formula, space group, system, theory, result, experiment
K2CuCl3, I4/mmm, -, DFT (LDA), computed smallest direct gap 1.868 eV, -
Sr3AsClBr2, "P4/mmm, no. 123", -, WC, computed smallest direct gap 1.472 eV, -
MgGeO3, R3, "-3.6% biaxial strain in the (0001) plane, other dimensions held", DFT (r2SCAN), computed smallest direct gap 4.128 eV, "unstrained MgGeO3 (Pbca): optical gap 5.68 eV (polycrystal, 295 K, diffuse reflectance)"
SiH2Br2, "C2/c, no. 15", -, DFT (LDA), computed smallest direct gap 4.308 eV, -
K2TlNbO4, "I-42m, no. 121", -, DD-r2SCANH, computed smallest direct gap 6.168 eV, -
YGaS3, "Pnma, no. 62", -, DFT (r2SCAN), computed smallest direct gap 1.746 eV, -
ordered Cd0.2Zn0.8O, "Immm, no. 71", -, hybrid DFT (HSE06), computed smallest direct gap 1.970 eV, -
AlO, "P41212, no. 92", -, DFT-PBEsol, computed smallest direct gap 3.020 eV, -
ordered AlP0.5As0.25Sb0.25, "P3m1, no. 156", -, PBEsol+D3, computed smallest direct gap 0.420 eV, -
Li9BiSb2, "Immm, no. 71", (001) in-plane biaxial strain of +1.5%, DFT-PBEsol, computed smallest direct gap 0.701 eV, -
MgBeSi2P4, I-4, -, hybrid DFT (HSE06), computed smallest direct gap 1.976 eV; hole effective mass (harmonic mean over directions) 0.395 m0, -
BTe3O3F15, "P63/m, no. 176", (0001) in-plane biaxial strain of +1.5%, DFT (r2SCAN), computed smallest direct gap 5.288 eV, -
GeAs4STe6, "P-3m1, no. 164", -, hybrid DFT (HSE06), computed smallest direct gap 0.588 eV, -
C10H8N6, "P21/c, no. 14", -, HSE06+D3, computed smallest direct gap 4.316 eV, -
AgBi2S3Cl, "P21/m, no. 11", (001) in-plane biaxial strain of +2%, PBE0@PBE, computed smallest direct gap 2.444 eV, -
ordered Cd0.5Zn0.5Se0.875Te0.125, "Pmm2, no. 25", -, DFT (r2SCAN), computed smallest direct gap 1.173 eV, -
Ag2HgBr2I2, "P1, no. 1", -, DFT (LDA), computed smallest direct gap 0.908 eV, -
GeTiO3, "Pm-3m, no. 221", -, HSEsol, computed smallest direct gap 3.103 eV; median of the energy distribution of optical transitions 5.701 eV, -
C16H8F6O6S2, "P-1, no. 2", P = 1.5 GPa, DD-r2SCANH, computed smallest direct gap 3.912 eV, -
Cs2AuRhCl6, "Fm-3m, no. 225", -, hybrid DFT (HSE06), computed smallest direct gap 1.679 eV, -
SiO2, "Cc, no. 9", shear strain of +3% between the [010] and [001] directions, DD-RSH-CAM, computed smallest direct gap 10.88 eV, "unstrained SiO2 (P42/mnm): optical gap 8.75 eV (single crystal, 290 K, optical absorption threshold)"
C14H4S12, "P-1, no. 2", -, GW (G0W0@r2SCAN), computed smallest direct gap 2.755 eV, -
LiTaS3, "Pnma, no. 62", (010) in-plane biaxial strain of +3%, evGW0@r2SCAN, computed smallest direct gap 2.152 eV, -
Al4CO4, "Cmc21, no. 36", "+2% (001) biaxial strain, out-of-plane dimension fixed", M06-HF, computed smallest direct gap 10.12 eV, -